crystal & space group & system & method & remark & result & lab value \\
\hline
lanthanum indium oxide (La3In5O12) & Pm, #6 & - & r2SCANh & - & static permittivity 24.6 & - \\
strontium hafnium oxide (Sr6HfO8) & Fm-3m, #225 & temperature: 300 & HSE06 & - & lattice thermal conductivity along c at 300 K by the Boltzmann equation in HSE06 4.51 W/(m K) & - \\
indium bismuth telluride (In5Bi2Te) & I4/mcm, #140 & (0 0 1) slab & r2SCAN+rVV10 & - & surface energy 0.49 J/m2 & - \\
SbSe & P-3m1, #164 & - & r2SCAN+rVV10 & - & volume 28.1 Å³/atom & - \\
potassium silver arsenide (K3Ag3As2) & R-3m, #166 & - & an optimally tuned hybrid (PBE-based, with a spin-orbit correction) & - & calculated excess of the least direct gap over the band gap, by the optimally tuned hybrid 0.00 eV & - \\
(1 1 2) SnSi3O8 surface & Immm, #71 & - & r²SCAN & - & surface energy 1.00 J/m2 & - \\
Hf2PdAu3 intermetallic & P4mm, #99 & - & r²SCAN & - & shear modulus 66 GPa; Young's modulus 176 GPa & - \\
Hf3SnC & Cmcm & - & PBEsol & - & density 12.43 g/cm³; energy above competing phases -32 meV/atom; states at Fermi level 0.42 per eV per atom & - \\
Cd2HgTe2Se & I-4m2, #119 & wavelength: 850, thickness: 600, diameter: 5, bias: 1.2, gap: HSE06, bands: hse06, hole mobility: 27 & AMSET (on HSE06's bands) & with an input set by hand & mobility of electrons in the photodiode 959.6 cm²/(V s) & - \\
calcium rhodium arsenide (CaRhAs2) & Pnma, #62 & - & r2SCAN+rVV10, from the Fermi surface & - & mean plasma frequency 3.06 eV & - \\
AgAsSe2 & R-3m & - & rev-vdW-DF2 & - & density 6.61 g/cm³; energy above competing phases 13 meV/atom; states at Fermi level 0.12 per eV per atom & - \\
Ti2GeC MAX phase & P63/mmc & - & r²SCAN & - & phonon-limited resistivity at 300 K 18.6 μΩ cm & resistivity 30 μΩ cm (211 MAX phase, 300 K) \\
copper zinc tin sulfide (Cu2ZnSnS4) & I-4, #82 & - & strained cells' levels (r2SCAN, without spin-orbit coupling) & - & electrons' deformation potential 5.1 eV & - \\
nickel indium antimonide (Ni4InSb) & Cmcm, #63 & - & the Boltzmann equation for a metal (r2SCAN, scaled by Ziman's formula, with PBEsol's spin-orbit correction) & - & phonon-limited resistivity at 77 K by Ziman's formula in r2SCAN, with any correction for spin-orbit coupling 3.92 μΩ cm & - \\
(1 0 1) L10 PdFe surface & - & - & r²SCAN & - & work function 4.61 eV & - \\
magnesium mercury cadmium sulfide (MgHgCd2S4) & I-42m, #121 & - & r²SCAN & - & shear modulus 17 GPa; Young's modulus 47 GPa & - \\
(0 0 1) Bi2YO4Br surface & P4/mmm, #123 & - & r2SCAN+rVV10 & - & surface energy 0.53 J/m2 & - \\
BaMg4Tl2 intermetallic & P4_2/mnm, #136 & - & Meep, on r2SCAN & - & wire-grid extinction ratio at 193 nm -0.4 dB; wire-grid transmittance at 193 nm 20 % & - \\
Sm2CdSb4 & P-4m2 & - & r²SCAN & - & density 7.38 g/cm³; energy above competing phases 22 meV/atom; states at Fermi level 0.30 per eV per atom & - \\
Cu2GeSe2S & Imm2, #44 & - & r²SCAN & - & net moment 0.00 μB/atom & - \\
lapieite (NiCuSbS3) & - & - & r2SCAN+rVV10 & - & lattice thermal conductivity along a at 300 K by the Boltzmann equation in r2SCAN 2.25 W/(m K); lattice thermal conductivity along b at 300 K by the Boltzmann equation in r2SCAN 3.72 W/(m K); lattice thermal conductivity along c at 300 K by the Boltzmann equation in r2SCAN 2.22 W/(m K); free path beyond which half of the heat is carried at 300 K by the Boltzmann equation in r2SCAN 71.5 nm; mean lattice thermal conductivity with one isotope of each element at 300 K by the Boltzmann equation in r2SCAN 2.76 W/(m K); share of the heat-carrying phonons' scattering that is by four-phonon collisions at 300 K by the Boltzmann equation in r2SCAN 10.4 % & - \\
ZrSn2 intermetallic & Fddd, #70 & - & r2SCAN+rVV10 & - & density 8.08 g/cm³; energy above competing phases -79 meV/atom; cohesive energy 4.80 eV/atom; states at Fermi level 0.33 per eV per atom & - \\
silver magnesium gallium telluride (AgMgGaTe3) & I-42d, #122 & - & r²SCAN & - & electronic permittivity by r2SCAN 7.65 & - \\
silver copper aluminum telluride (AgCuAl2Te4) & I-4, #82 & - & r2SCAN+rVV10 & - & bulk modulus 54 GPa & - \\
ZnLaSbO & P4/nmm, #129 & - & r2SCAN+rVV10 & - & net moment 0.00 μB/atom & - \\
Pd4Au3Ga intermetallic & I4/mmm, #139 & - & r2SCAN+rVV10, from the Fermi surface & - & mean plasma frequency 4.13 eV & - \\
Ta3Te2 & I4/mmm & - & anisotropic Eliashberg theory in r2SCAN & - & superconducting temperature by anisotropic Eliashberg theory in r2SCAN 1.6 K & - \\
anti-Th3P4-type Y4Sb3 & - & - & r2SCAN+rVV10 & - & volume 27.7 Å³/atom & volume 26.47 Å³/atom (diffraction) \\
GeTa2O6 & C2/c & - & r²SCAN & - & electronic permittivity by r2SCAN 5.38 & - \\
gallium aluminum phosphide (Ga3AlP4) & I-42m, #121 & - & r²SCAN & - & energy of formation -0.58 eV/atom & - \\
thorium iridium boride (Th2Ir6B) & Fm-3m, #225 & - & r²SCAN & - & density 18.24 g/cm³; energy above competing phases -22 meV/atom; cohesive energy 7.54 eV/atom; states at Fermi level 0.59 per eV per atom & - \\
monoclinic WMgO4 & - & - & r2SCAN+U & - & electronic permittivity 4.06; lowest optical vibration 101 cm⁻¹; highest vibration at Γ, with the longitudinal shift 924 cm⁻¹; largest principal refractive index 2.13; largest principal Born charge of W 7.31 e & - \\